{"formula": "Li2SeO4", "sg": "P2_1/c, no. 14", "xc": "PBEsol", "me* [m_0]": 0.75}
{"formula": "MnCr2S4", "sg": "I4_1/amd, no. 141", "lab value": "MnCr2S4 (Fd-3m): ordered moment = 4.7 μB (powder, for Mn, 4.2 K, neutron diffraction)", "xc": "LDA", "highest spin moment of any atom [μB]": 4.015}
{"formula": "PtNiGe2", "sg": "Pmn21", "case": "(100) surface, 5.4 Å film", "xc": "PBEsol", "surface energy [J/m^2]": 1.51}
{"formula": "GaAlN2", "sg": "Pmn2_1, no. 31", "case": "(100) facet, 6.3 Å thick film", "xc": "PBE", "surface energy [J/m^2]": 1.91}
{"formula": "MgZn2O3", "sg": "P-3m1, no. 164", "case": "neutral zinc monovacancy, biaxial ε∥ = +3% in (0001) ({111} in cubic indices), 24 atoms/cell, μi from the pure elements", "xc": "PET-OMat-S (machine-learned potential)", "energy of formation [eV]": 4.35}
{"formula": "CdZnO2", "sg": "P3m1, no. 156", "case": "(11-20) facet, 6.8 Å thick film", "xc": "PBEsol", "electron affinity (EA) [eV]": 4.97}
{"formula": "YZrCl2", "case": "neutral zirconium monovacancy in a sheet, supercell of 36 atoms", "xc": "r2SCAN", "electronic density of states near the Fermi level (within about 0.4 eV) [states/eV per atom]": 0.625}
{"formula": "MgZnO2", "sg": "Cmmm", "case": "neutral Mg vacancy, 32-atom cell, from the pure elements", "xc": "SevenNet-l3i5+D3(BJ) (machine-learned potential)", "energy of formation [eV]": 8.24}